| Formula | Symmetry | Case | Functional | Remark | Result | lab value |
|---|---|---|---|---|---|---|
| PdTe2 | P-3m1 | at 1.5 GPa | rSCAN | doubtful | Fermi velocity averaged over the Fermi surface 6.380 10⁵ m/s | - |
| Sr4ReCrO8 | P4/mmm | - | r²SCAN | - | net magnetization 0.0 μB per atom | - |
| rutile germanium dioxide | - | under uniaxial strain of -0.75% in the [110] direction | HSE06+D3(BJ) | - | theoretical energy gap 3.1 eV | unstrained GeO2 (rutile, P42/mnm): optical gap = 5.35 eV (direct-allowed transition) |
| Ta (tantalum) | Fm-3m | - | RPBE | doubtful: it includes the strain energy of another functional's geometry | energy relative to bcc 232.3 meV atom⁻¹ | - |
| InGaS2 | P-6m2 | +3% biaxial strain in the (0001) plane | optB88-vdW | - | theoretical smallest valence-to-conduction band gap at the same k-point 0.191 eV | - |
| ordered PbSe0.5Te0.5 | P3m1 | - | PBEsol0 | - | theoretical energy gap 2.0 eV | PbSe0.5Te0.5 (alloy, Fm-3m): band gap = 0.3 eV (300 K, optical gap) |
| AgAu3S2 | C2/m | - | HSE06@PBE | - | theoretical smallest valence-to-conduction band gap at the same k-point 1.167 eV | - |
| CaS3 (calcium trisulfide) | Pmm2 | external pressure of 0.5 GPa | GGA-PBEsol | doubtful: the k-mesh, or the interpolation on it, may be too coarse | a 4.172 Å; lattice constant b 5.125 Å; c-axis length 3.863 Å; ρ 2.740 g/cc; ⟨d_NN⟩ 2.464 Å; shortest Ca–X distance (X in the first shell) 2.794 Å | - |
| YAuO2 | P63/mmc | (0001) in-plane biaxial strain of +3%, no out-of-plane cell relaxation | HSE06@PBE | - | theoretical energy gap 3.6 eV | - |
| Hf2Au | I4/mmm | - | WC | - | DOS within ~0.2 eV of E_F 0.363 states/eV per atom; Fermi velocity averaged over the Fermi surface 4.903 10⁵ m/s | - |
| PbMoSe4 | P3m1 | - | DFT-LDA | - | DOS within ~0.2 eV of E_F 0.704 states/eV per atom | - |
| TiMoCN | P3m1 | same cell size and shape as ZrMoCN | r²SCAN | - | ⟨d_NN⟩ 2.156 Å; mean distance d_avg of the 6 nearest atoms from the Ti site 2.238 Å | - |
| Zr2WSiO8 | R3m | +2.25% uniaxial strain along [0001], other dimensions held | r²SCAN | doubtful: the average over energy may be far from the value at the Fermi level itself, and can even change the other way | DOS within ~0.4 eV of E_F 0.339 states/eV per atom | - |
| Na2LiFeF6 | P-3m1 | - | AM05 | doubtful | hole eff. mass (directional harmonic avg.) 6.293 m0 | - |
| LaTe3 | - | sheet, on the lattice of ThTe3 | r²SCAN | without LO-TO splitting | ω_max(Γ) 206 cm⁻¹ | - |
| δ′-niobium nitride | P63/mmc | biaxially strained by -1% in the (10-10) plane | GGA-PBEsol | without LO-TO splitting | ω_max(Γ) 680 cm⁻¹ | - |
| L12 TiPt3 | - | - | DFT-LDA | doubtful | DOS within ~0.2 eV of E_F 0.396 states/eV per atom | - |
| SnAl2HfO6 | P4/mmm | external pressure of 6 GPa | GGA-PBE | - | cell volume per atom 10 Å³/atom | - |
| LuY | P-6m2 | - | GGA-PBEsol | - | theoretical energy gap 0.0 eV | - |
| KZnP | P63/mmc | -1% biaxial strain in the (0001) plane | PBE+D4 | - | theoretical energy gap 1.0 eV | - |
| GaBP2 | P-4m2 | on the lattice of AlBP2 | GW (G₀W₀@PBEsol) | - | theoretical energy gap 1.0 eV | - |
| PbSnO2 | P4mm | - | rVV10 | without LO-TO splitting | ω_max(Γ) 413 cm⁻¹ | - |
| CuI2 | P4/mmm | - | r2SCAN+D4 | - | Fermi velocity averaged over the Fermi surface 6.249 10⁵ m/s | - |
| ordered Zr0.5Ti0.5N | P4/mmm | - | r²SCAN | - | ΔE_f -1.9 eV per atom | - |